Simulation summary

Compound, Space group, lab value, Functional, Volume per atom [Å3/atom]
monoclinic Li2Ba2In, "C2/c, No. 15", -, r²SCAN, 35.3
TaNb3, Fm-3m, -, r²SCAN, 18.0
monoclinic ZnMnSi2O6, "C2/c, No. 15", -, r2SCAN+U, 11.5
rucklidgeite (PbBi2Te4), "R-3m, No. 166", -, vdW-DF-cx, 33.7
orthorhombic SrTeO4, "Pbcn, No. 60", "volume = 15.40 Å³/atom (295 K, diffraction)", r²SCAN, 15.4
Hg3(AsO4)2, R-3m, "Hg3(AsO4)2 (P21/c): volume = 14.58 Å³/atom (298 K, diffraction)", r²SCAN, 12.7
monoclinic Cu2MgSiO5, "C2/m, No. 12", -, r2SCAN+U, 11.3
Hf2GaN, P63/mmc, -, r2SCAN+rVV10, 15.2